DFT results

We ran PET-OMAD-S (machine-learned potential) on tetragonal CuGaHg2S4 (I-4) and found that its volume per atom is 21.5 Å³ per atom.
We ran r2SCAN on trigonal Al2NP (P3m1) (external pressure of 2.5 GPa) and found that its volume per atom is 14.7 Å³ per atom.
We ran r2SCAN on tetragonal AsLa2Se (P4/mmm) and found that its volume per atom is 29.0 Å³ per atom.
When Sc3ZrCu2 (P4/mmm) is calculated with AM05, the volume per atom is 18.7 Å³ per atom.
We ran r2SCAN on orthorhombic As2SSc3 (Immm) (-2% equibiaxial strain in (100)) and found that its volume per atom is 19.0 Å³ per atom.
When unstrained GeO2 (P42/mnm) is measured, the volume is 9.21 Å³/atom (diffraction). When orthorhombic germanium dioxide (Ima2) (uniaxial [100] strain of -2%) is calculated with r2SCAN+SOC, the volume per atom is 19.4 Å³ per atom.
We ran SevenNet-0 (machine-learned potential) on tetragonal Co2RuTa (P4/mmm) and found that its volume per atom is 13.1 Å³ per atom.
We ran PBEsol on trigonal Be2Cd2STe3 (P3m1) and found that its volume per atom is 25.7 Å³ per atom.